Computed values

crystal	symmetry	case	experiment	functional	result
C4Hf3Nb3	P3m1, trigonal	pressure: 7.5 GPa	-	DFT (PBE)	calculated band gap 0.0 eV
post-perovskite CaIrO3	-	ε_biax = -0.8% in the (001) plane	CaIrO3 (post-perovskite, Cmcm): a = 3.147, b = 9.859 Å (Cmcm setting, diffraction, on the paper's own axes)	DFT (PBEsol)	lattice constant a 3.151 Å; lattice constant b 9.602 Å; lattice constant c 7.291 Å; density 8.440 g/cm³; mean distance to the nearest neighbour 2.059 Å; shortest distance from O to its first shell of neighbours 1.966 Å
Co2AgCu2	R-3m	+2.25% shear strain between [0001] and [1-100]	-	vdW-DF	net magnetic moment 0.6 μB/atom
Al2CoRu	Fm-3m, cubic	-	-	DFT (PBEsol)	volume 12 Å³/atom
Co2GaAl	P4/mmm	+0.8% biaxial strain in the (100) plane	-	PET-MAD-S 1.6 (machine-learned potential)	lowest optical phonon at the zone centre (negative if imaginary) 192.5 cm⁻¹
Ba2O6SnTi	P4/mmm, tetragonal	+2.4% uniaxial deformation along [001]	-	SevenNet-0 (machine-learned potential)	energy relative to the unstrained cell 4.836 meV/atom; uniaxial stress, positive in tension 4.503 GPa
CaF4Mg	P4/mmm, tetragonal	(100) biaxial strain, ε∥ = +2%, ε⊥ = 0	-	PBE0@PBE	calculated band gap 8.9 eV
cubic SrHfO3	Pm-3m	-	band gap 6.1 eV (cubic perovskite)	HSE06@PBE	calculated band gap 5.5 eV